{"formula": "In1 Te1", "sg": "I4/mcm, no. 140", "xc": "DFT (PBEsol)", "volume [Å³ per atom]": 30.4, "expt.": "In1 Te1 (Fm-3m): volume 29.22 Å³/atom (diffraction)"}
{"formula": "As2 Ni1 Te2 Zn1", "sg": "Pmn21, no. 31", "xc": "DFT (PBEsol)", "volume [Å³ per atom]": 24.4}
{"formula": "AlInGaPSb2", "sg": "C2221", "xc": "DFT (PBEsol)", "volume [Å³ per atom]": 27.4}
{"formula": "Si", "xc": "PET-OMat-S (machine-learned potential)", "volume [Å³ per atom]": 20.4, "expt.": "volume 20.02 Å³/atom (300 K, diffraction)"}
{"formula": "Ni1 Pt1 Si1", "sg": "F-43m, no. 216", "xc": "MACE-MPA-0 (machine-learned potential)", "volume [Å³ per atom]": 14.1}
{"formula": "Bi5SbTe9", "sg": "Cm", "xc": "PET-MAD-S 1.6+D3(BJ) (machine-learned potential)", "volume [Å³ per atom]": 34.7}
{"formula": "As1 Li2 P1 Zn2", "sg": "R3m, no. 160", "xc": "PET-OMat-S (machine-learned potential)", "volume [Å³ per atom]": 16.8}
{"formula": "Nb1 Ru2 Ti1", "sg": "Fm-3m, no. 225", "xc": "DFT (PBEsol)", "volume [Å³ per atom]": 14.8}